Ti5ZrN6 [C2/m]; MACE-MPA-0 (machine-learned potential); wavenumber of the lowest-lying optical phonon at the Brillouin zone centre (negative if imaginary) 143.6 cm⁻¹
luzonite-type Ga3InP4 [P-43m]; PBE; average volume per atom 22.5 Å³ per atom
HfSiO4 [Pmn21]; HSE06@PBE; calculated smallest direct gap 4.880 eV
Mo3W2Al [Pm]; revTPSS (remark: doubtful: it includes the strain energy of another functional's geometry); mixing energy relative to WMo and AlMo in the P2/m structure -2.889 meV atom⁻¹
Ga2ZnO4 [I41/amd], Zn-site In (InZn), 1/4 substitution; PBE (remark: doubtful: it includes the strain energy of another functional's geometry); substitutional energy 1.30 eV
AlGaIn2Sb4 [P1], Ga-site Ge (GeGa), 1/4 substitution; PBE+D3 (remark: doubtful: it includes the strain energy of another functional's geometry); substitutional energy 0.84 eV
beta-PbO [Pbcm], sheet, 4 layers; r2SCAN+rVV10; ionization energy 4.99 eV
Ni2PdPt [Pmmm]; r2SCAN; net magnetization 0.64 μB/atom
CuAg5Ge2 [Pmm2]; PBE+SOC; D(E) averaged from about 0.4 eV below to about 0.4 eV above EF 0.266 states/eV per atom
PtSrSb [P-6m2]; PET-MAD-S 1.6 (machine-learned potential); highest phonon frequency at q = 0 for the cell used in the calculation 181.8 cm⁻¹
spinel Ti2LiS4; PBE (remark: doubtful); D(E) averaged from about 0.4 eV below to about 0.4 eV above EF 0.508 states/eV per atom; spin polarization near the Fermi level 8.89 %; highest spin moment of any atom 0.070 μ_B
Zr3WS2Se6 [P3m1], neutral vacant Se site (VSe) (site 3 of 6), vs. pure elements, 36 atoms/cell; SevenNet-0 (machine-learned potential) (remark: doubtful: it includes the strain energy of another functional's geometry); E_form 2.00 eV
Mo3W2Nb [Amm2]; MACE-MPA-0 (machine-learned potential); formation energy per atom -0.05 eV atom⁻¹
BeNaAs [P63/mmc]; PBEsol; average volume per atom 18.6 Å³ per atom; vs experiment: volume = 18.85 Å³/atom (diffraction)
ThCr2Si2-type Fe2BaAs2, (101) surface plane, 7.5-Å-thick slab; PBEsol (remark: doubtful); mean distance to the closest neighbouring atom 2.456 Å; film thickness (nucleus to nucleus) 5.556 Å; shortest interatomic distance d_min 2.224 Å
Zn3S2Se [Cm], S-site Sb (SbS) (site 1 of 4), with 25% antimony; PBEsol; calculated energy of the lowest unoccupied state relative to the highest occupied state 0.000 eV
ε-Ti2N [P42/mnm], (100) surface, 19.8 Å film; r2SCAN; calculated bandgap 0.00 eV
GaInSe2 [P-3m1], Ga-site Zn (ZnGa), biaxial ε∥ = -1.2% on (0001), doping level 1/8; PBE+D3(BJ) (remark: doubtful); substitutional energy 0.58 eV
PtSn2S6 [P-3m1], S-site N (NS) (site 1 of 3), 1/24 substitution; LDA; highest spin moment of any atom 0.277 μ_B
IrO2 [Pa-3], (001) surface, 12.2 Å film; r2SCAN; WF 5.52 eV
SnHfZn2O6 [R3], Zn-site Au (AuZn) (site 2 of 2), with 25% gold; PBEsol; unit-cell edge length a 5.351 Å; lattice parameter c 14.36 Å; average of the 3 shortest interatomic distances from the doping site 2.134 Å; ΔV_atom/V_atom 3.201 %
D022 TaAl3 [I4/mmm], (100) surface, 5.8 Å film; EAM (force field); E_surf 1.06 J/m²
ZrHfSe3Te [P21/m], nanosheet, 1-layer slab; PBE+D3(BJ); mean distance to the closest neighbouring atom 2.700 Å; height difference Δz between the highest and lowest atoms 3.657 Å; unit-cell edge length a 3.776 Å; length of lattice vector b 13.12 Å
α-CsCl, neutral vacant Cs site (VCs), 32-atom supercell, Cl-rich conditions; PBEsol; E_form 0.77 eV
4H-Cu, (0001) surface plane, 6.2-Å-thick slab; PBEsol (remark: doubtful: the k-mesh, or the interpolation on it, may be too coarse); E_surf 1.68 J/m²; vs experiment: Cu (Fm-3m): mean surface energy = 1.7 J/m² (solid-vapor)
Pd2CaGe2 [I4/mmm], Ca-site Sr (SrCa), 1/5 substitution; r2SCAN; substitutional energy 0.04 eV
Sc3BiSe2S4, nanosheet; LDA (remark: doubtful: it includes the strain energy of another functional's geometry); formation energy per atom -1.48 eV atom⁻¹
AlInSc2O6 [Cm]; MACE-MPA-0 (machine-learned potential) (remark: doubtful: the cell and its end members may not have kept one structure); mixing energy relative to InScO3 and AlScO3 in the C2/m structure 81.84 meV atom⁻¹
TiWV2 [Fm-3m], (110) surface plane, 6.5-Å-thick slab; PBE; WF 4.67 eV
SnCa [Cmcm], (100) surface plane, 4.8-Å-thick slab; PET-MAD-S 1.6 (machine-learned potential); E_surf 0.92 J/m²
Co4HfZrSi4 [P4/mmm]; PBE; elastic stiffness coefficient c33 326.5 GPa; elastic stiffness coefficient c44 113.4 GPa
AgK [P4/mmm]; PW91 (remark: doubtful: it includes the strain energy of another functional's geometry); enthalpy of mixing ΔH_mix with respect to pure Fm-3m potassium and Fm-3m silver 68.81 meV atom⁻¹